Calculated properties

We ran DFT-r2SCAN on tetragonal ZrNi2Si2 in I4/mmm, No. 139 (-1% biaxial strain in the (100) plane) and found that its lattice constant c is 9.545 Å, its density is 6.557 g/cm³, its mean distance to the nearest neighbour is 2.368 Å, its shortest distance from Si to its first shell of neighbours is 2.238 Å, its longest distance from Si to its first shell of neighbours is 2.311 Å and its strain normal to the (100) plane is 0.893 %. In experiments on unstrained ZrNi2Si2 (I4/mmm), a = 3.75, c = 9.68 Å (diffraction). We ran DFT-PBEsol on trigonal Co5Pd4Ni in P3m1, No. 156 (-2% uniaxial strain along [1-100]) (remark: doubtful) and found that its density of states within about 0.2 eV of the Fermi level is 0.993 states/eV per atom, its spin polarisation near the Fermi level is -66.28 % and its energy relative to the unstrained cell is 4.142 meV/atom. We ran SCAN on trigonal MgLaNi2As2 in P-3m1, No. 164 and found that its volume is 17 Å³ per atom. We ran DFT-HSE06 on monoclinic Cs2NiRhS4 in P2/c, No. 13 (-1% uniaxial strain along [010]) and found that its largest spin moment on one atom is 1.246 μB, its energy relative to the unstrained cell is 0.766 meV/atom and its uniaxial stress, positive in tension is -1.106 GPa. When orthorhombic Li3NbS2Se2 in Cmm2, No. 35 (+0.8% biaxial strain in the (100) plane) is calculated with DFT-HSE06, the mean electron mass is 1.69 electron masses. We ran PET-MAD-S 1.6 (machine-learned potential) on cubic InP in Pm-3m, No. 221 and found that its volume is 20 Å³ per atom. Measurements on InP (F-43m) find a volume of 25.27 Å³/atom (diffraction). We ran GFN1-xTB (tight binding) on monoclinic Si5C in P2/m, No. 10 (-1.5% biaxial strain in the (001) plane) and found that its volume is 18 Å³ per atom. When orthorhombic ordered Cs0.75Na0.25Te in Immm, No. 71 (-1.6% uniaxial strain along [001]) is calculated with B1WC, the computed band gap is 1.2 eV.